Simulation summary

With rSCAN, we obtain for Sc2AlN3 [P-3m1] (+3% uniaxial strain along [1-100]) a V/N of 10.5 Å³/atom.
Calculations on orthorhombic AlGaO3 [Pmn21] ((001) biaxial strain, ε∥ = +1%, ε⊥ = 0) with DFT (LDA) yield a CBM effective mass of 0.39 m_0.
When AlCu (C2/m) is measured, the volume is 14.03 Å³/atom (diffraction). Calculations on cubic AlCu [Pm-3m] with DFT-PBEsol yield a V/N of 12.9 Å³/atom.
With PET-OMat-S (machine-learned potential), we obtain for orthorhombic Co5Ge2Pb2Pd3 [Pmm2] (under an applied pressure of 4.5 GPa) a V/N of 14.2 Å³/atom.
With DFT-PBE, we obtain for MgZnO2 [P3m1] (-2% biaxial strain in the (0001) plane) a lowest Γ-point phonon frequency excluding acoustic modes (imaginary reported as negative) of 123.7 1/cm and an average high-frequency dielectric constant of 3.725.
With GW (G0W0@LDA), we obtain for AlBN2 [P3m1] (+4.5% biaxial strain in the (0001) plane, other dimensions held) a calculated minimum direct band gap of 5.704 eV.
Calculations on Mg6S4TeSe [P3] (-2.4% biaxial strain in the (0001) plane) with PET-OMat-S (machine-learned potential) yield a V/N of 24.7 Å³/atom.
Calculations on AgAl [P3m1] (on the lattice of CoAl) with DFT-PBEsol yield a mean nearest-neighbor separation of 2.491 angstrom and an average Ag-site bond length (12 nearest neighbors) of 2.629 angstrom.
Calculations on cubic As4B3In [P-43m] with DFT-PBEsol yield a ΔHf of 0.28 eV/atom.
Calculations on Al4TeSeS2 [P3m1] (P3m1 order with 12% unlike pairs) with PBE+D3(BJ) yield a crystal density of 3.240 g cm⁻³, a mean nearest-neighbor separation of 2.438 angstrom, an a of 3.724 angstrom and a unit cell dimension c of 32.31 angstrom.
Calculations on tetragonal CaFeMnP2 [I-4m2] (biaxial ε∥ = -1%, (001) plane) with DFT-PBE yield a calculated Eg of 0.00 eV.
Measurements on unstrained La2O3 (P-3m1) find a band gap of 5.4 eV (single crystal, optical absorption edge). With DFT-PBEsol, we obtain for hexagonal lanthanum oxide [P-3m1] (sheared by +2.25% between the [1-100] and [11-20] axes) a calculated Eg of 3.74 eV.
With PW91, we obtain for tetragonal BaPtSi3 [I4mm] (-1% uniaxial deformation along [001]) an electronic DOS in a window of about ±0.2 eV centered on the Fermi energy of 0.343 states/eV per atom.
Calculations on hexagonal GeNi3Pd3Si2 [P-6] (under an applied pressure of 4 GPa) with DFT-PBEsol yield an a of 6.111 angstrom, a unit cell dimension c of 3.440 angstrom, a crystal density of 9.314 g cm⁻³, a mean nearest-neighbor separation of 2.354 angstrom, a shortest Ni–X distance (X in the first shell) of 2.302 angstrom and a maximum first-shell bond length around nickel of 2.336 angstrom.
Calculations on orthorhombic ordered Hf0.5Ti0.5O2 [Pmn21] (under an applied pressure of 5 GPa) with DFT-PBE (remark: doubtful) yield a CBM effective mass of 1.52 m_0.
With SevenNet-l3i5 (machine-learned potential), we obtain for Ru2FeBi [Fm-3m] a V/N of 16.0 Å³/atom.
Experimentally, NbP (I41md) has a bulk modulus of 207 GPa (synchrotron XRD in a diamond anvil cell). Calculations on cubic niobium phosphide (NbP) [Fm-3m] with SevenNet-l3i5 (machine-learned potential) yield a compression modulus of 151 GPa.
Experiment gives InSb (F-43m) a shear modulus of 22.1 GPa (isotropic average of measured elastic constants), a Young's modulus of 61.9 GPa (zincblende, isotropic polycrystal average), a C11 of 67 GPa (zincblende, single crystal, 298 K, adiabatic), a C12 of 36.5 GPa (300 K), a C44 of 30.2 GPa (single crystal, 300 K) and a Poisson's ratio of 0.27 (sphalerite). With SevenNet-l3i5 (machine-learned potential), we obtain for indium antimonide (InSb) an arithmetic mean of the Voigt and Reuss shear moduli of 11.90 GPa, an E_VRH of 32.31 GPa, a C11 of 49.42 GPa, a C12 of 31.81 GPa, a C44 of 14.57 GPa and a Poisson's ratio (Voigt–Reuss–Hill average) of 0.357.
With DFT-PBE, we obtain for trigonal AuCuSn2 [P-3m1] (ε = -3.6% along [0001], all other strain components zero) an electronic DOS in a window of about ±0.2 eV centered on the Fermi energy of 0.327 states/eV per atom, an average band velocity magnitude at EF of 11.57 10⁵ m/s, an energy difference ΔE with respect to the unstrained lattice of 13.98 meV per atom and an axial stress under uniaxial loading (tensile positive) of -6.258 GPa.
Calculations on YSc2N3 [Immm] (+1% uniaxial strain along [100]) with SevenNet-l3i5 (machine-learned potential) (remark: without LO-TO splitting) yield a highest phonon wavenumber at q = 0 (without LO–TO splitting) of 547 1/cm.
Calculations on rhombohedral K4P2Zn [R-3m] with DFT-r2SCAN yield an average high-frequency dielectric constant of 4.246.
Calculations on In3GaSe4 [Cm] (+2.4% uniaxial strain along [010]) with PBE+D3(BJ) (remark: without LO-TO splitting) yield a highest phonon wavenumber at q = 0 (without LO–TO splitting) of 250 1/cm.
Calculations on orthorhombic CuPtW2 [Pmm2] with SCAN yield an electronic DOS in a window of about ±0.2 eV centered on the Fermi energy of 0.467 states/eV per atom and an average band velocity magnitude at EF of 4.348 10⁵ m/s.
Calculations on tetragonal BiGeSbTe4 [I-4m2] with vdW-DF-C09 yield a ΔHf of -0.02 eV/atom.